At the r2SCANh level, orthorhombic-I ZrO2 (Pbca) shows a calculated smallest direct gap of 5.286 eV. Measurements on ZrO2 (monoclinic, P21/c) find a smallest direct gap of 5.3 eV (electron energy loss spectroscopy).
According to r2SCAN+rVV10, Cd₃Mg₂Se₄Te (R3m) has a volume of 28.7 Å³/atom.